{"formula": "ordered AlAs0.4Sb0.6", "sg": "R3m, No. 160", "case": "using the Ga5As2Sb3 cell parameters", "xc": "TPSS", "directionally averaged hole effective mass (harmonic mean) [mₑ]": 0.232}
{"formula": "ordered MoS1.5Se0.5", "sg": "P3m1, No. 156", "case": "biaxial ε_∥ = -3%, (0001) plane", "xc": "LDA", "directionally averaged hole effective mass (harmonic mean) [mₑ]": 0.998}
{"formula": "PbCu2O2", "sg": "C2/c, No. 15", "xc": "PW91", "remark": "doubtful", "directionally averaged hole effective mass (harmonic mean) [mₑ]": 1.484}
{"formula": "ordered Cd0.25Zn0.75O", "sg": "Pm, No. 6", "xc": "MACE-MPA-0 (machine-learned potential)", "atomic volume [Å^3/atom]": 13.4}
{"formula": "L10-ordered MnIr", "case": "biaxial ε_∥ = -1.2%, (110) plane", "xc": "SevenNet-l3i5 (machine-learned potential)", "strain-induced change in total energy [meV atom⁻¹]": 3.910, "mean in-plane stress σ_∥ (positive = tensile) [GPa]": -4.200}
{"formula": "InAs", "case": "[111] axis strained uniaxially by +1%", "xc": "PET-MAD-S 1.6+D3(BJ) (machine-learned potential)", "strain-induced change in total energy [meV atom⁻¹]": 0.744, "uniaxial tensile stress (negative in compression) [GPa]": 0.840}
{"formula": "Zn2SO", "sg": "Cm, No. 8", "case": "sheared by +4.5% between the [001] and [100] axes", "xc": "MACE-MPA-0 (machine-learned potential)", "strain-induced change in total energy [meV atom⁻¹]": 2.854, "shear stress σ_s [GPa]": 1.269}
{"formula": "SnZnCu2S4", "sg": "I-4, No. 82", "xc": "MACE-MPA-0 (machine-learned potential)", "atomic volume [Å^3/atom]": 20.4, "lab value": "volume = 20.02 Å³/atom (293 K, diffraction)"}
{"formula": "B2 CdAg", "xc": "PBE", "K_0 [GPa]": 76}
{"formula": "IrLaGe", "sg": "I41md, No. 109", "xc": "vdW-DF-cx", "N(E) within ~0.2 eV of E_F [states/eV per atom]": 0.562}
{"formula": "ordered Mg0.25Zn0.75O", "sg": "Amm2, No. 38", "xc": "PBEsol", "remark": "doubtful", "static dielectric constant": 8.9}
{"formula": "rock salt CaSe", "case": "P = 0.5 GPa", "xc": "SevenNet-0 (machine-learned potential)", "atomic volume [Å^3/atom]": 26.2}
{"formula": "Fe3Mn3HfSiGe5", "sg": "P2, No. 3", "xc": "AM05", "N(E) within ~0.4 eV of E_F [states/eV per atom]": 0.717, "DOS spin polarization near E_F [%]": -24.68, "largest on-site spin moment [μB]": 1.740}
{"formula": "SnRuBa2O6", "sg": "P4/mmm, No. 123", "xc": "r2SCAN", "N(E) within ~0.2 eV of E_F [states/eV per atom]": 0.194}
{"formula": "CoRu", "sg": "Pm-3m, No. 221", "xc": "r2SCAN", "remark": "doubtful: it includes the strain energy of another functional's geometry", "formation enthalpy [eV per atom]": 0.27}
{"formula": "Y2Sc4AlN7", "sg": "I4mm", "xc": "PET-OMAD-S+D3(BJ) (machine-learned potential)", "remark": "without LO-TO splitting", "highest-frequency Γ mode without LO–TO splitting [cm-1]": 790}
{"formula": "δ′-NbN", "sg": "P63/mmc", "case": "+1.6% uniaxial strain along [1-100]", "xc": "r2SCAN", "N(E) within ~0.2 eV of E_F [states/eV per atom]": 0.288, "mean carrier speed at the Fermi energy [10⁵ m/s]": 4.295, "strain-induced change in total energy [meV atom⁻¹]": 2.290, "uniaxial tensile stress (negative in compression) [GPa]": 4.869}
{"formula": "ZnAu", "sg": "Pm-3m, No. 221", "case": "using the CuZn cell parameters", "xc": "PET-OMat-S (machine-learned potential)", "K_0 [GPa]": 337}
{"formula": "Fe2Hf", "sg": "Fd-3m, No. 227", "xc": "PBEsol", "density [g/cm3]": 11.82, "nearest-neighbor distance averaged over all atoms [Å]": 2.574, "cell parameter a [Å]": 6.884, "average of the 6 shortest interatomic distances from the Fe site [Å]": 2.434, "lab value": "a = 7.028 Å (C15, 298 K)"}
{"formula": "ordered PbZr0.5Ti0.5O3", "sg": "Pmm2, No. 25", "case": "P = 15 GPa", "xc": "r2SCAN", "cell parameter a [Å]": 3.937, "unit-cell edge length b [Å]": 7.813, "c-axis lattice parameter [Å]": 4.073, "density [g/cm3]": 8.609, "nearest-neighbor distance averaged over all atoms [Å]": 2.023, "shortest Zr–neighbor distance in the first coordination shell [Å]": 1.941}
{"formula": "orthorhombic Ni2Ge", "xc": "PBE", "atomic volume [Å^3/atom]": 12.0}
{"formula": "NaLaSeTe", "sg": "R3m", "xc": "HSE06@PBE", "calculated minimum vertical band gap [eV]": 3.163}
{"formula": "ordered HfRuAs0.5P0.5", "sg": "P-6, No. 174", "case": "biaxial ε_∥ = -1%, (0001) plane", "xc": "LDA", "atomic volume [Å^3/atom]": 14.8}
{"formula": "Li4AsH", "sg": "I41/a, No. 88", "xc": "PBE", "density [g/cm3]": 1.898, "nearest-neighbor distance averaged over all atoms [Å]": 1.984, "cell parameter a [Å]": 5.373, "c-axis lattice parameter [Å]": 12.57, "average of the 8 shortest interatomic distances from the As site [Å]": 2.568}
{"formula": "In3GaSc2N6", "sg": "Cm, No. 8", "case": "biaxial ε_∥ = -1%, (100) plane", "xc": "PBEsol", "first-shell In bond distance (max.) [Å]": 2.444, "(100) out-of-plane strain [%]": 0.892}
{"formula": "Al4C2Ge", "sg": "R3m, No. 160", "case": "P = 6 GPa", "xc": "PBE", "atomic volume [Å^3/atom]": 13.8}
{"formula": "MgLi", "sg": "Pm-3m", "case": "on the lattice of MgAg", "xc": "PBE", "single-crystal elastic constant C44 [GPa]": 33.26}
{"formula": "CoFe4", "sg": "Fmmm, No. 69", "case": "biaxial ε_∥ = +1%, (001) plane", "xc": "PBEsol", "remark": "doubtful", "N(E) within ~0.2 eV of E_F [states/eV per atom]": 0.829}
{"formula": "RuAl3", "sg": "P42/mnm", "case": "on the lattice of RuIn3", "xc": "r2SCAN", "nearest-neighbor distance averaged over all atoms [Å]": 2.684, "average distance from the Al site to its first coordination shell [Å]": 2.718}
{"formula": "ordered W0.5Mo0.5O3", "sg": "P21/m, No. 11", "case": "[010] axis strained uniaxially by -2.4%", "xc": "PBE", "calculated band gap [eV]": 1.38}
{"formula": "LaKGeO4", "sg": "P4/nmm, No. 129", "xc": "MACE-MPA-0 (machine-learned potential)", "atomic volume [Å^3/atom]": 14.2}
{"formula": "B2NAs", "sg": "P-6m2", "xc": "LDA", "atomic volume [Å^3/atom]": 12.7}